compound, symmetry, functional, remark, mean atomic volume [Å^3/atom], lab value
cubic CsSnCl3, Pm-3m, r2SCANh, -, 34.5, volume = 33.35 Å³/atom (diffraction)
bcc Fe, Im-3m, PBE0, -, 12.3, "volume = 11.78 Å³/atom (298 K, diffraction)"
AgBiP2S6, P-1, PBE0, it relaxed far from the starting structure, 24.1, "volume = 21.67 Å³/atom (293 K, diffraction)"
CrP4, C2/c, PBE0, -, 15.7, -
n = 2 Ruddlesden–Popper Sr3Ti2O7, -, AM05, -, 12.8, volume = 12.92 Å³/atom (diffraction)
Na5Al3F14, P4/mnc, PBE0, -, 11.8, volume = 11.63 Å³/atom (diffraction)
Tl2Hg3Se4, C2/c, RPBE, it relaxed far from the starting structure, 44.6, "volume = 27.26 Å³/atom (293 K, diffraction)"
B20 FeGe, -, BEEF-vdW, -, 12.9, volume = 12.89 Å³/atom (diffraction)
L12 LiAl3, -, revPBE+D3, -, 15.2, -
SrGe2, P-3m1, DFT (PBEsol), -, 24.7, volume = 25.11 Å³/atom (diffraction)
PtAs2, Pa-3, r2SCAN+D4, -, 17.9, volume = 17.70 Å³/atom (diffraction)
CoCO3, R-3c, "r2SCAN+U, at 300 K with vibrations", -, 9.5, volume = 9.39 Å³/atom (diffraction)
AuCl3, P21/c, DFT (PBE), it relaxed far from the starting structure, 34.1, volume = 26.81 Å³/atom (diffraction)
Na2SO3, P-3, B3LYP, -, 13.5, volume = 13.10 Å³/atom (diffraction)
TlTaS3, Pnma, DFT (PBEsol), -, 22.4, volume = 22.97 Å³/atom (diffraction)
CsCl-type TmCd, Pm-3m, r2SCAN meta-GGA, -, 24.7, volume = 24.21 Å³/atom (diffraction)
sulvanite Cu3NbSe4, P-43m, DFT (PBE), -, 23.4, -
C1b MnNiSb, -, DFT (PBE), -, 17.2, volume = 17.29 Å³/atom (diffraction)
B2 YMg, -, PBE+D3, -, 26.3, volume = 27.37 Å³/atom (diffraction)
Ca2N, R-3m, revTPSS, -, 23.9, "volume = 24.02 Å³/atom (298 K, diffraction)"
GdIr2, Fd-3m, "PET-OMATPES (a learned potential that was trained on r2SCAN), at its own relaxed structure and not DFT's", -, 18.1, volume = 17.93 Å³/atom (diffraction)
MnP-type NiSi, Pnma, BLYP, -, 12.9, volume = 12.15 Å³/atom (diffraction)
Tb4GaSbS9, Aea2, r2SCAN+D4, -, 21.9, "volume = 21.94 Å³/atom (293 K, diffraction)"
Cr2GaC, P63/mmc, vdW-DF-cx, -, 10.9, -
KGaSnSe4, I222, RPBE, -, 38.4, -
Heusler Pd2ZrSn, -, rVV10, -, 18.7, -
antifluorite Rb2S, Fm-3m, optB88-vdW, -, 38.3, volume = 37.31 Å³/atom (diffraction)
Ag2In2GeSe6, Cc, LAK, -, 28.7, volume = 25.76 Å³/atom (diffraction)
HgTe, F-43m, r2SCAN+D3, -, 34.8, volume = 34.01 Å³/atom (diffraction)
Ta2AlC MAX phase, -, r2SCAN+rVV10, -, 14.2, -
Lu5Ge3, P63/mcm, PBE0, -, 23.2, -
KSi2P3, C2/c, BLYP, -, 24.2, "volume = 22.44 Å³/atom (296 K, diffraction)"